DFT results

[HSE06] Mg4CrSTe4 in I-4: magnetization M = 0.4 μB/atom
[r2SCAN] In3Ga3NP4As in P1, -1.5% biaxial strain in the (010) plane: E_strain = 4.810 meV atom⁻¹, half-trace of the in-plane stress tensor (compression negative) = -2.428 GPa
[HSE06] V3Mo3Si2 (vanadium molybdenum silicide) in R32, +1.8% shear strain between [1-100] and [0001]: calculated band-gap energy = 0.0 eV
[MACE-MPA-0 (machine-learned potential)] CdCu7O8 (cadmium copper oxide) in P3m1: elastic constant C44 = 12.91 GPa, VRH Poisson's ratio = 0.442, longitudinal sound speed in the polycrystalline material = 4.880 km s⁻¹, polycrystalline shear wave velocity = 1.575 km s⁻¹, Debye temperature derived from elastic moduli = 232.2 K
[HSE06] HfPd5 intermetallic in Cmmm: calculated band-gap energy = 0.0 eV
[HSE06] In3AsSb2 in Cm, +1.6% uniaxial strain along [010]: calculated band-gap energy = 0.0 eV
[r2SCAN] Ti5Rh intermetallic in C2/m, +1.12% shear strain between [001] and [010]: mean NN distance = 2.666 angstrom, shortest Rh nearest-neighbour distance = 2.598 angstrom, distance from Rh to its farthest first-shell neighbor = 3.338 angstrom
[r2SCAN] GaB4AsSb4 in Cm, -3.6% biaxial strain in the (001) plane: calculated band-gap energy = 0.0 eV
[PBEsol] CdSn2Se3 (cadmium tin selenide) in Immm: density of states within about 0.2 eV of the Fermi energy = 0.109 states/eV per atom
[PBEsol] WCu5 intermetallic in Amm2: ΔHf = 0.2 eV/atom
[r²SCAN+D3(BJ)] Hf4ZrTiS2Se10 in P1, +2% biaxial strain in the (001) plane: lattice parameter a = 7.291 angstrom, b-axis length = 7.562 angstrom, unit cell dimension c = 9.586 angstrom, density = 6.306 g/cm3, mean NN distance = 2.591 angstrom, shortest Zr nearest-neighbour distance = 2.663 angstrom
[HSE06+D3] C2H9N4O4P in Cc, at 3 GPa: mean atomic volume = 8 A^3/atom [experiment: C2H9N4O4P (Cc) at ambient pressure: volume = 9.31 Å³/atom (293 K, diffraction)]